Calculated properties

Within PBE, hexagonal LiFeO2 in P6_3mc, hexagonal ((0001) in-plane biaxial strain of +0.75%) (remark: not the ground state) is found to have a net magnetization of 1.2 μB/atom.
Within HSE06@PBE, orthorhombic ordered Ga0.6Al0.4As0.4Sb0.6 in Imm2, orthorhombic (+5.4% [001]/[010] shear strain) is found to have a theoretical bandgap energy of 0.8 eV.
Within PBE, rocksalt NbN is found to have a volume per atom of 11 Å^3/atom. When it is measured, the volume is 10.52 Å³/atom (diffraction).
monoclinic ordered CdS0.5Se0.5 in Cm, monoclinic was studied in MACE-MPA-0 (machine-learned potential), where its E_form equals -0.6 eV per atom.
Within PBEsol, CsAg3S2 in C2/m is found to have a unit-cell edge length a of 15.82 Å, a b lattice parameter of 4.247 Å, a lattice constant c of 8.972 Å, a density of 6.230 g/cm3, an average nearest-neighbor distance of 2.645 Å and an interaxial angle β in the conventional cell of 112.9 degrees. In the lab, it shows a = 16.175, b = 4.325, c = 8.98 Å (Guinier powder X-ray diffraction, on the paper's own axes).
Within r2SCAN, tetragonal BaPbZrHfO6 in I-4, tetragonal (remark: doubtful) is found to have an average electron effective mass of 0.47 m_e.
Within PBE, orthorhombic CoSe2 is found to have a density of states within about 0.2 eV of the Fermi energy of 0.745 states/eV per atom, a spin polarization P close to the Fermi level of -6.23 %, a max. atomic spin moment ms of 0.406 μ_B, a direction-averaged Drude plasma frequency of 3.454 eV and a bulk resistivity × MFP, directional mean of 14.71 10⁻¹⁶ Ω m².
Within LDA, CuPt-ordered Ga0.5Al0.5As (at p = 2 GPa) is found to have a min. optical phonon freq. at Γ (imag. as negative) of 61.01 1/cm.
MgCd4O5 in R3m was studied in PBE+D3(BJ), where its E_form equals -1.3 eV per atom.
Within WC, rhombohedral FePdNi2 in R3m, rhombohedral is found to have a net magnetization of 1.1 μB/atom.
Within PBE, wurtzite HgSe is found to have a min. optical phonon freq. at Γ (imag. as negative) of 22.35 1/cm.
Within PBEsol, wurtzite BeTe ((0001) in-plane biaxial strain of -2.25%) is found to have a low-frequency dielectric constant of 8.
monoclinic Bi3SbSeTe5 in Cm, monoclinic ((100) in-plane biaxial strain of +1%) was studied in PBE+D3(BJ), where its unit-cell edge length a equals 19.92 Å, its b lattice parameter equals 4.355 Å, its lattice constant c equals 7.554 Å, its density equals 7.483 g/cm3, its average nearest-neighbor distance equals 3.024 Å and its shortest Se nearest-neighbour distance equals 2.859 Å.
Within MACE-MPA-0 (machine-learned potential), GaAl2As3 in I-4m2 (+2% biaxial strain in the (001) plane, other dimensions held) is found to have a strain energy of 9.284 meV atom⁻¹ and a mean in-plane stress σ∥ (positive = tensile) of 2.988 GPa.
Within PET-OMat-S (machine-learned potential), NaNi4Sb12 in Im-3 is found to have a volume per atom of 24 Å^3/atom.
tetragonal PbTiO3 in P4mm, tetragonal ((110) in-plane biaxial strain of +3%) was studied in GW (G0W0 from LDA), where its theoretical bandgap energy equals 3.2 eV.
Within HSE06, tetragonal KTcO4 in I4_1/a, tetragonal (at p = 3 GPa) is found to have a theoretical direct band gap of 4.667 eV.
Within HSEsol, trigonal YScAlN3 in P3m1, trigonal is found to have a theoretical direct band gap of 2.605 eV.
A 2D form of ordered In0.75Ga0.25Se (biaxially strained in plane by +4%) was studied in PBEsol, where its VBM depth below vacuum equals 5.8 eV.
rhombohedral Fe5CuSe6 in R-3, rhombohedral ((0001) in-plane biaxial strain of +1.5%) was studied in PBE, where its unit-cell edge length a equals 6.700 Å, its lattice constant c equals 15.24 Å, its density equals 6.865 g/cm3, its average nearest-neighbor distance equals 2.479 Å, its shortest Fe nearest-neighbour distance equals 2.406 Å and its longest Fe bond length in the first coordination shell equals 2.621 Å.
Within r2SCAN, Al6Sb5As in Pm (+1.5% uniaxial strain along [100]) is found to have a mh* (harmonic average over directions) of 0.205 m_e.
Ti2Si2MoC5 in R3m was studied in PBE, where its volume per atom equals 12 Å^3/atom.
cubic Tl2TeCl6 in Fm-3m, cubic (uniaxial strain ∥ [001]: +2%, transverse dimensions constant) was studied in GLLB-SC, where its average electron effective mass equals 0.52 m_e.
Within PBEsol, trigonal B2AlP2As in P3m1, trigonal (ε_[0001] = -1.2%, uniaxial) is found to have a strain energy of 1.958 meV atom⁻¹ and a uniaxial tensile stress (negative in compression) of -3.457 GPa.